Simulation summary

Formula	Space group	System	Theory	Remark	Cell volume per atom [Å³/atom]	expt.
Hf-Rh compound Hf2Rh	I4/mmm	-	DFT (r2SCAN)	-	18.5	-
PtPdV6Si4	Pm	-	PET-OMat-S (machine-learned potential)	-	13.6	-
C4Br2F6Te	C2/c	external pressure of 1.5 GPa	rVV10	-	16.4	-
barium lead oxide (Ba3Pb5O8)	I4mm	-	DFT (LDA)	doubtful: it relaxed to a cell whose proportions differ from the given one's by over 8%	18.7	-
Fe-Ir-Cu compound FeIr6Cu	P4/mmm	-	PET-OMat-S (machine-learned potential)	-	13.9	-
Co-Au-Sn compound Co2AuSn	P4/mmm	-1% isotropic strain within the (100) plane	DFT-PBEsol	-	13.9	-
Li5PS4Cl2	Amm2	-1.5% uniaxial strain along [010]	DFT-PBEsol	-	17.9	-
strontium copper selenide (SrCuSe2)	Cmcm	+1.2% isotropic strain within the (001) plane	DFT (r2SCAN)	-	26.7	-
sodium calcium tantalum oxide (NaCa3Ta2O9)	P-3m1	-	MACE-MPA-0 (machine-learned potential)	-	13.6	-
barium hafnium tin oxide (Ba6HfSn3O14)	Amm2	-	DFT-PBEsol	-	15.3	-
Ir7Pd2	P-31m	-	hybrid DFT (HSE06)	-	14.1	-
ScCuZnAl	F-43m	-	DFT (LDA)	-	14.4	-
rutile WO2	P42/mnm	at 3 GPa	DFT (LDA)	-	10.7	WO2 (P21/c) at ambient pressure: volume = 11.09 Å³/atom (diffraction)
Nb2MoCo6Al3	P4/mmm	-	DFT-PBEsol	-	12.2	-
ordered In0.8Al0.2N	Cm	-0.5% isotropic strain within the (001) plane	DFT (r2SCAN)	-	14.4	-
Pd-Au-Cu-Sn compound Pd2AuCuSn4	P-3m1	-	AM05	-	19.8	-